formula  symmetry  case  measured  method  calculated band gap [eV]
HfNi₂Zn  P4/mmm, No. 123  -  -  HSEsol  0.00
β-manganese monoboride  -  +1.5% biaxial strain in (010), no Poisson relaxation  unstrained MnB (Pnma): band gap 0 eV (a metal, no gap)  PBEsol+DMFT  0.00
Rb2Na2Li2SbP  Pm  -  -  B1WC  1.34
C₁₀H₈N₂  P2₁/c, No. 14  P = 1.5 GPa  -  PBEsol+D3(BJ)  3.04
C16H11N3  P-1  at 3 GPa  -  PBE0  2.98
HfAuAg  I4mm, No. 107  -  -  PBEsol+SOC  0.00
BaSrLaTaO₆  Cm, No. 8  [001] axis strained uniaxially by -1.5%  -  sX-LDA  4.86
GeClBr  C2/m, No. 12  -  -  HSE06 hybrid DFT  3.32
PtSi (platinum silicide)  P6₃/mmc, No. 194  -  PtSi (phase not stated): band gap 0 eV (metallic, no gap)  HSE06 hybrid DFT  0.00
Mg4SeSTe2  C2  -  -  DD-RSH-CAM  3.72
KGeBiI₆  P312, No. 149  -  -  DFT (PBEsol)  2.22
AlF₂Br  C2/m, No. 12  -  -  TPSSh  5.57
TlInBiH  P3m1, No. 156  -  -  rev-vdW-DF2  0.17
WSi2  Pnma  +1.6% biaxial strain in the (001) plane, other dimensions held  WSi2 (hexagonal, P6222): band gap 0.4 eV (film, resistivity vs temperature)  mBEEF  0.00
ordered Ge₀.₅Si₀.₅O₂  I4₁md, No. 109  -  -  HSE06 hybrid DFT  5.29
PtNi₃Si₂  P-6m2, No. 187  P = 4.5 GPa  -  HSE06 hybrid DFT  0.00
CuAgGa₄As₂Te₄  C222, No. 21  P = 4 GPa  -  HSE06 hybrid DFT  1.01
KCdCO3F  P-6m2  at 1.5 GPa  KCdCO3F (P-6m2) at ambient pressure: optical gap 5.11 eV (powder, diffuse reflectance)  HSE06@PBE  3.87
C₁₀H₁₄O₄Pt  P-1, No. 2  P = 4 GPa  -  HISS  3.86
Pb5Sn2Se7  Immm  Immm order with 43% unlike pairs  -  r2SCAN meta-GGA  0.19
WV₂Se₄Te₂  P3m1, No. 156  without spin polarization  -  MVS  0.00
CrRh3  Pm-3m  spins tetrahedral  -  DFT (PBEsol)  0.00
Be₄FeSi  F-43m, No. 216  -  -  B1WC  1.60
LaCuO₃  R-3c, No. 167  +1% biaxial strain in (0001), no Poisson relaxation  -  DFT (PBEsol)  0.00